{"compound": "PbHgSSe", "space_group": "No. 123", "method": "PET-OMat-S (machine-learned potential)", "lowest ω_opt(Γ) (< 0 if imaginary) [cm⁻¹]": -44.58}
{"compound": "KZn4PO3", "space_group": "P-6m2", "method": "MACE-MPA-0 (machine-learned potential)", "formation energy from the elements [eV/atom]": -1.0}
{"compound": "lead hafnium oxide (PbHfO3)", "space_group": "No. 38", "system": "cell parameters taken from PbTiO3", "method": "HSE06", "theoretical smallest direct gap [eV]": 3.685, "measured": "unstrained PbHfO3 (perovskite, Pbam): band gap = 3.4 eV (optical measurement)"}
{"compound": "moissanite-6H (SiC)", "system": "initial symmetry P63mc, configuration 2", "method": "PET-MAD-S 1.6 (machine-learned potential)", "ΔE relative to P63mc (form 1) [meV per atom]": -1.83}
{"compound": "V2SeS", "space_group": "No. 12", "system": "-2.25% [010] uniaxial strain", "method": "PET-MAD-S 1.6 (machine-learned potential)", "mean atomic volume [Å3/atom]": 14}
{"compound": "LiHg5O3F5", "space_group": "No. 160", "method": "PBEsol", "mean atomic volume [Å3/atom]": 16}
{"compound": "YNbO4", "space_group": "P-4m2", "system": "at 8 GPa", "method": "PBE", "hole effective mass m_h* harmonically averaged over directions [m0]": 1.477}
{"compound": "hafnium zirconium niobium nitride (Hf2ZrNb3N6)", "space_group": "No. 156", "method": "SCAN", "density of states within about 0.4 eV of the Fermi energy [states/eV per atom]": 0.366}